First-principles data

Within DFT-r2SCAN, CuGePSe [R3m] is found to have a density of states N(E) averaged over approximately E$_{F}$ ± 0.2 eV of 0.130 states/eV per atom.

The (110) face of Au3 Hf2 [No. 139] (film 4.9 angstroms in thickness) was studied in HISS, where its calculated band gap equals 0.00 eV.

A neutral Zn vacancy (site 1 of 2) in MgZnO2 [P-421m] (32-atom cell) was studied in DFT-PBEsol (remark: doubtful: the cell isn't fully relaxed), where its total magnetic moment per cell equals 0.000 μB and its largest atomic spin magnetic moment equals 0.428 μB.

Within DFT-HSE06, the (11$\bar{2}$0) face of B1 Rb1 S2 [No. 167] (film 7.9 angstroms in thickness) is found to have a calculated lowest direct bandgap of 3.718 eV.

Within SOGGA11, Zn substituting for Cu (next to 12 Co, 3 Cu and 1 Nb) in TiNbCo8Cu2 [Cm] (1 in 6) (remark: doubtful: it includes the strain energy of another functional's geometry) is found to have a substitution energy E$_{sub}$ of -0.50 eV.

Ca1 Mg2 S3 [No. 164] was studied in DFT-HSE06, where its calculated max. energy gap near E$_{F}$ equals 3.876 eV and its calculated E$_{LUMO}$ − E$_{HOMO}$ equals 3.876 eV.

Within DFT-HSE06, a Ti$_{V}$ center (site 2 of 3) in Ir1 V7 [No. 139] (1-in-28 replacement) is found to have a density of states N(E) averaged over approximately E$_{F}$ ± 0.4 eV of 0.775 states/eV per atom.

Within DFT-HSE06, the (010) face of Br1 Mg1 Sb1 Se2 [No. 12] (film 7.9 angstroms in thickness) is found to have an E$_{vac}$ − E$_{VBM}$ of 6.29 eV.

The (001) face of Cr1 Rh2 [No. 139] (film 11.0 angstroms in thickness) was studied in DFT-r2SCAN, where its surface energy γ equals 2.11 J m⁻².

An Ag$_{i}^{×}$ center in Ag1 F6 Fr1 Ge1 [No. 149] (27-atom supercell, referenced to the pure elements) was studied in DFT-HSE06 (remark: doubtful: it includes the strain energy of another functional's geometry), where its formation energy equals 2.41 eV.

The (110) face of Ge2 Si2 Ta1 W1 [No. 123] (film 11.6 angstroms in thickness) was studied in optPBE-vdW (remark: doubtful), where its density of states N(E) averaged over approximately E$_{F}$ ± 0.2 eV equals 0.586 states/eV per atom.

Within vdW-DF, a vanadium substitutional on Sn in Se4 Sn1 Zn2 [No. 82] (1-in-5 replacement) (remark: doubtful: it includes the strain energy of another functional's geometry) is found to have a substitution energy E$_{sub}$ of -0.44 eV.

In1 Ni1 Pd5 Sn1 [No. 38] was studied in MACE-MPA-0 (machine-learned potential), where its Voigt–Reuss–Hill shear modulus equals 42.86 GPa, its VRH Young's modulus equals 116.3 GPa, its highest zone-center phonon frequency of the computed cell equals 194.1 cm⁻¹, its energy of mixing ΔE$_{mix}$ (reference states: Ni$_{6}$InSn and Pd$_{6}$InSn, both in space group P$\bar{6}$m2) equals 17.70 meV/atom, its ν (Hill average) equals 0.357 and its polycrystalline longitudinal sound velocity equals 4.245 km/s.

Mg4Ag3 [I4/mmm] was studied in DFT-HSE06 (remark: doubtful: it includes the strain energy of another functional's geometry), where its ΔH$_{f}$ equals -0.20 eV per atom.

Within DFT-r2SCAN, the (100) face of Br2 Cl4 Os1 Rb2 [No. 139] (film 10.7 angstroms in thickness) is found to have a net magnetization of 0.22 μB/atom.

Within DFT-PBEsol, Al3 Au4 Sr2 Zn1 [No. 115] is found to have a C$_{33}$ of 101.3 GPa, a C$_{44}$ of 22.26 GPa and a ν (Hill average) of 0.407.

Within r²SCAN+D3(BJ), Ga4AlP3As2 [F222] is found to have a calculated band gap of 1.73 eV.

The (010) face of Ca1 Mg5 Se6 [No. 12] (film 17.6 angstroms in thickness) was studied in HISS+SOC (remark: doubtful: it includes the strain energy of another functional's geometry), where its surface energy γ equals 0.87 J m⁻².

Within DFT-r2SCAN, a Sb$_{Te}$ center (next to 5 Ba and 1 Ca) in Ba3 Ca1 Te4 [No. 65] (1-in-16 replacement) is found to have a unit-cell edge length a of 9.819 Å, a b of 13.82 Å, a unit-cell edge length c of 4.861 Å, an avg. dopant–NN distance (6 neighbors) of 3.475 Å and a volume change per atom of 0.190 %.

An I$_{Se}$ center (next to 3 Cd and 1 Zn) in Cd3 S5 Se3 Zn5 [No. 6] (1-in-6 replacement) was studied in r²SCAN+rVV10, where its calculated max. energy gap near E$_{F}$ equals 1.608 eV and its calculated E$_{LUMO}$ − E$_{HOMO}$ equals 0.000 eV.

A Pb$_{Ba}$ center in Ba1 Hg1 S4 Sn1 [No. 40] (1-in-4 replacement) was studied in DFT-HSE06, where its calculated max. energy gap near E$_{F}$ equals 3.002 eV and its calculated E$_{LUMO}$ − E$_{HOMO}$ equals 3.002 eV. Experiment gives undoped Ba1 Hg1 S4 Sn1 (Ama2) a band gap of 2.77 eV (powder).

Within optB88-vdW, a P$_{S}$ center (site 1 of 7) in S7 Se1 Sn2 Ta2 [No. 156] (1-in-28 replacement) is found to have a density of states N(E) averaged over approximately E$_{F}$ ± 0.4 eV of 0.340 states/eV per atom.

A P$_{O}$ center (site 1 of 4) in Ga4 O7 Sr1 [No. 15] (1-in-14 replacement) was studied in WC (remark: doubtful: the result may have an error that comes from the set-up or the analysis), where its calculated max. energy gap near E$_{F}$ equals 0.349 eV.

Within r²SCAN+SOC, A15 V$_{3}$Au is found to have a density of states N(E) averaged over approximately E$_{F}$ ± 0.4 eV of 1.329 states/eV per atom.

Within optPBE-vdW, Nb substituting for Zr (6-fold site) in Zr3AlN2 [P63/mmc] (1 in 24) is found to have a substitution energy E$_{sub}$ of 1.54 eV.

Within DFT-PBEsol, an In$_{Mg}$ center in Hg1 Mg1 P4 Si2 [No. 82] (1-in-8 replacement) (remark: doubtful) is found to have a substitution energy E$_{sub}$ of 1.61 eV.

The (001) face of As2 Zn1 [No. 96] (film 14.5 angstroms in thickness) was studied in PET-OMAD-S (machine-learned potential), where its surface energy γ equals 0.41 J m⁻².

Ti2B3 [C2/c] was studied in DFT-r2SCAN, where its density of states N(E) averaged over approximately E$_{F}$ ± 0.4 eV equals 0.313 states/eV per atom.

Within DFT-r2SCAN, an Au$_{Pt}$ center (7-fold site) in Pt3 Si2 Sr1 [No. 194] (1-in-18 replacement) (remark: doubtful) is found to have a density of states N(E) averaged over approximately E$_{F}$ ± 0.4 eV of 0.370 states/eV per atom.

Within DFT-r2SCAN, Pb2CdSnSe4 [R-3m] is found to have a calculated max. energy gap near E$_{F}$ of 0.498 eV and a calculated E$_{LUMO}$ − E$_{HOMO}$ of 0.498 eV.

Within BLYP, C1 Cs1 N1 Se1 [No. 62] (remark: doubtful) is found to have a harmonic average of the effective mass of holes over crystal directions of 3.316 mₑ.

A (100) film of CaMgPt2Al (about 10 Å thick, with Zn for the outermost Al) was studied in DFT-HSE06 (remark: doubtful), where its density of states N(E) averaged over approximately E$_{F}$ ± 0.2 eV equals 0.332 states/eV per atom.